- CSi9 in R3m: PET-OMat-S (machine-learned potential) incompressibility 93 GPa
- MgZn5O6 in P3m1, under uniaxial strain of +2% in the [1-100] direction, other dimensions fixed: DFT-PBEsol elastic strain energy 2.226 meV/atom
- cubic perovskite PbSnO3 in Pm-3m: DFT-PBEsol effective mass of electrons 0.24 m_e
- PtNiSi2 in Pmn2_1: DFT-PBE longest Pt bond length in the first coordination shell 2.834 Å
- TaS2, atomically thin sheet, in-plane εxx = εyy = +2%: MS2 D(E) averaged from about 0.2 eV below to about 0.2 eV above EF 0.787 states/eV per atom, elastic strain energy 12.69 meV/atom, mean in-plane stress (σxx + σyy)/2 (negative in compression) 3.114 N/m
- TiO2 in P2_1/c, same cell size and shape as HfO2: GLLB-SC (remark: doubtful: a control may not isolate what it is meant to, or may not be quite as described) hole effective mass mh* harmonically averaged over directions 2.244 m_e; vs experiment: unstrained TiO2 (anatase, I41/amd): hole mass = 0.8 m_e
- tetragonal WSi2 in I4/mmm, -0.75% biaxial strain in the (100) plane: DFT-PBE average volume per atom 13.6 Å³ per atom; vs experiment: unstrained WSi2 (I4/mmm): volume = 13.48 Å³/atom (diffraction)
- CoGe in F-43m: DFT-PBEsol formation enthalpy 0.51 eV per atom